formula  symmetry  case  method  remark  result  experiment
Cs4AuCuAs2  C2/m  at 6 GPa  PBEsol+D3  -  volume 27 Å^3/atom  -
VCu2  P6/mmm  -  PBEsol  -  E_form 0.1 eV atom⁻¹  -
CsSrAs  P4/nmm  -  BEEF-vdW  -  hole conductivity effective mass (directional harmonic mean) 1.082 mₑ; Hill shear modulus 7.61 GPa; isotropic Young's modulus in the Voigt–Reuss–Hill (VRH) scheme 19.74 GPa; C11 33.07 GPa; C12 4.56 GPa  -
BaSiF6 (barium hexafluorosilicate)  R-3m  -  r2SCAN  -  ρ 4.443 g/cm3; mean distance to the closest neighbouring atom 1.832 Å; a-axis length 7.199 Å; c 6.980 Å; average of the 6 shortest interatomic distances from the Si site 1.695 Å  density = 4.29 g/cm³ (294 K), a = 7.185, c = 7.01 Å (298 K, X-ray powder diffraction)
Sc3Sb2Se  Immm  -1.2% [100] uniaxial strain  PET-OMAD-S (machine-learned potential)  -  lowest optical-branch frequency at the BZ center (negative for an imaginary mode) 56.29 cm^-1  -
GaAsO4  Cmmm  -  LDA  -  lowest optical-branch frequency at the BZ center (negative for an imaginary mode) 83.33 cm^-1  -
SrCu2GaSn  Imm2  -  optB88-vdW  -  electronic density of states near the Fermi level (within about 0.2 eV) 0.510 states/eV per atom  -
Mg3Rh4Al  P4/mmm  -  r2SCAN  -  a-axis length 3.044 Å; c 12.36 Å; ρ 7.418 g/cm3; mean distance to the closest neighbouring atom 2.628 Å  -
ordered Al1.5Ga0.5NAs  Amm2  -  SCAN  -  electronic density of states near the Fermi level (within about 0.4 eV) 0.147 states/eV per atom  -
2H-tin disulfide  P-3m1  ε_biax = +1.6% in the (10-10) plane  r2SCAN+rVV10  -  E_strained − E_unstrained 2.813 meV atom⁻¹; average in-plane stress (σxx + σyy)/2 (tensile > 0) 1.250 GPa  -
CaY2InN  P4/mmm  -  PBEsol  -  incompressibility 81 GPa  -
TiZr5C3  R3  -  PBEsol  -  lowest optical-branch frequency at the BZ center (negative for an imaginary mode) 168.0 cm^-1; ρab (phonon-limited, 300 K) 36.52 μΩ-cm; phonon-limited resistivity along the c axis at room temperature 61.72 μΩ-cm; electron-phonon mass enhancement parameter λ 0.248; electronic mean free path ℓ at room temperature 6.088 nm  -
TaRu3  P63/mmc  -  MACE-MPA-0 (machine-learned potential)  without LO-TO splitting  highest-frequency Γ mode without LO–TO splitting 196 cm^-1  -
VCo3S4  P-43m  -  LDA  -  incompressibility 79 GPa  -
Cs2NaAlBr6  Fm-3m  -  HSE06  doubtful  hole conductivity effective mass (directional harmonic mean) 1.232 mₑ  -
Zr2PtPd  Amm2  -  r2SCAN+SOC  -  volume 19 Å^3/atom  -
ordered CsLaS0.5Se1.5  P3m1  ε_biax = -0.75% in the (0001) plane  PET-MAD-S 1.6 (machine-learned potential)  -  volume 35 Å^3/atom  -
TiIrCoGe  I-4m2  -  AM05  doubtful: it includes the strain energy of another functional's geometry  E_form -0.6 eV atom⁻¹  -
Cs2Se2O5  P1  -  WC  doubtful: it includes the strain energy of another functional's geometry  E_form -1.3 eV atom⁻¹  -
CaO (calcium oxide)  -  -  TPSS  -  calculated minimum direct band gap 4.210 eV  smallest direct gap = 6.88 eV (NaCl structure, 2 K, at X)
ζ′-Au5Sn  -  +1.5% [0001] uniaxial strain  HISS  -  calculated band-gap energy 0.0 eV  unstrained Au5Sn (R32): band gap = 0 eV (a metal, no gap)
CaAgCuSi2  I-4m2  -  LDA  -  calculated band-gap energy 0.0 eV  -
ordered Ga0.75Al0.25P0.5Sb0.5  P3m1  -  PET-OMat-S (machine-learned potential)  -  lowest optical-branch frequency at the BZ center (negative for an imaginary mode) 36.53 cm^-1  -
Ni5Al  Cmmm  -4.5% [001] uniaxial strain  PBEsol  -  lowest optical-branch frequency at the BZ center (negative for an imaginary mode) 168.0 cm^-1  -